We ran MACE-MPA-0 (machine-learned potential) on MoMnFeAl [F4̄3m] (remark: without LO-TO splitting) and found that its highest zone-center phonon is 337 cm⁻¹.
When Y3CoTe [P21/m] is calculated with DFT-PBEsol (remark: without LO-TO splitting), the highest zone-center phonon is 209 cm⁻¹.
We ran SevenNet-0+D3(BJ) (machine-learned potential) on LiMgInO3 [Imm2] (remark: without LO-TO splitting) and found that its highest zone-center phonon is 551 cm⁻¹.
We ran PET-MAD-S 1.6 (machine-learned potential) on TiRh2Al [I4/mmm] (remark: without LO-TO splitting) and found that its highest zone-center phonon is 317 cm⁻¹.
When AuSbTe [C2/c] is calculated with DFT-PBEsol (remark: doubtful: it relaxed to a cell whose proportions differ from the given one's by over 8%; without LO-TO splitting), the highest zone-center phonon is 162 cm⁻¹. In experiments on it, the highest zone-centre phonon is 159 cm⁻¹ (micro-Raman).
When MgPtAgGa [F4̄3m] is calculated with DFT-PBEsol (remark: without LO-TO splitting), the highest zone-center phonon is 273 cm⁻¹.
When V₃CrMn [Cmcm] is calculated with DFT-PBEsol (remark: without LO-TO splitting), the highest zone-center phonon is 336 cm⁻¹.
We ran MACE-MPA-0 (machine-learned potential) on NaBTiO₄ [I4̄] (remark: without LO-TO splitting) and found that its highest zone-center phonon is 877 cm⁻¹.
When Pt₄CuAl₃ [Fmmm] is calculated with DFT-PBEsol (remark: doubtful: it relaxed to a cell whose proportions differ from the given one's by over 8%; without LO-TO splitting), the highest zone-center phonon is 369 cm⁻¹.
When Mg₄Rh₂PtAu [R3̄m] is calculated with MACE-MPA-0 (machine-learned potential) (remark: without LO-TO splitting), the highest zone-center phonon is 284 cm⁻¹.
When Ti₄Co₅Cu [P4/mmm] is calculated with EAM (force field) (remark: doubtful: it relaxed to a cell whose proportions differ from the given one's by over 8%; without LO-TO splitting), the highest zone-center phonon is 282 cm⁻¹.
When ScHf₄N₄ [I4/m] is calculated with PET-OMat-S (machine-learned potential) (remark: without LO-TO splitting), the highest zone-center phonon is 545 cm⁻¹.